First-principles data

| compound | symmetry | case | functional | remark | result | lab value |
|---|---|---|---|---|---|---|
| Bi2Pd | I4/mmm | +2.4% biaxial strain in the (001) plane, other dimensions held | PBE+D3(BJ) | - | near-Fermi-level density of states (DOS, window half-width ≈ 0.2 eV) 0.407 states/eV per atom; mean Fermi velocity ⟨v_F⟩ 8.536 10⁵ m/s; strain-induced change in total energy 13.81 meV per atom; ⟨σ_∥⟩ (tension positive) 3.641 GPa | - |
| tetragonal ScZnInC2 | P-4m2 | - | MACE-MPA-0 (machine-learned potential) | - | volume 15 Å³ per atom | - |
| trigonal ordered ZnSe0.5Te0.5 | P3m1 | - | Stillinger-Weber (force field) | - | polycrystalline shear modulus in the Voigt-Reuss-Hill approximation 32.75 GPa; Young's modulus E in the Hill approximation 86.23 GPa; elastic stiffness constant C11 132.6 GPa; elastic stiffness constant C12 63.38 GPa; elastic stiffness constant C13 49.18 GPa; elastic stiffness constant C33 118.8 GPa | - |
| HfAuAl | F-43m | - | r²SCAN | - | volume 20 Å³ per atom | - |
| Ta2VMoP4 | Pm | - | PBE | - | shortest bond length from P to its first coordination sphere 2.413 Å; longest center-to-vertex distance in the P coordination polyhedron 2.969 Å | - |
| tetragonal SrLaGaO4 | I4mm | biaxial ε_∥ = -1.5%, (110) plane | PBE+D3 | - | strain-induced change in total energy 5.584 meV per atom; ⟨σ_∥⟩ (tension positive) -4.357 GPa | - |
| trigonal CSn5 | P3m1 | - | PBE | - | near-Fermi-level density of states (DOS, window half-width ≈ 0.2 eV) 0.305 states/eV per atom | - |
| rhombohedral Mn2Pt2SnSb | R3m | - | PW91 | doubtful: it includes the strain energy of another functional's geometry | formation energy -0.3 eV per atom | - |
| trigonal CoAg2Al | P3m1 | ferromagnetic | PBE | - | near-Fermi-level density of states (DOS, window half-width ≈ 0.4 eV) 0.678 states/eV per atom; near-E_F spin polarization -42.17 %; maximum atom-resolved spin moment 1.238 μB | - |
| orthorhombic MnCoFe6 | Pmm2 | at p = 16 GPa | PBEsol | - | longest center-to-vertex distance in the Mn coordination polyhedron 2.413 Å; dilatation ΔV/V -4.429 % | - |
| CuAu-ordered GaP0.5As0.5 | - | biaxial ε_∥ = +2%, (100) plane | PBE | - | strain-induced change in total energy 7.830 meV per atom; ⟨σ_∥⟩ (tension positive) 2.914 GPa | - |
| Al4N3P | Pm | - | PET-MAD-S 1.6 (machine-learned potential) | - | lowest ω_opt(Γ) (< 0 if imaginary) 181.8 cm⁻¹ | - |
| monoclinic ordered In0.25Ga0.5Al0.25P | Cm | at p = 1.5 GPa | PBE | - | computed energy gap 1.4 eV | - |
| FeRu3Zn2Ge2 | I4mm | - | PBE | - | volume 14 Å³ per atom | - |
| α-Ge | - | - | PBEsol | - | volume 23 Å³ per atom | volume = 22.64 Å³/atom (298 K, diffraction) |
| SnGe7 | Cm | -1% biaxial strain in the (001) plane | PBEsol | - | volume 24 Å³ per atom | - |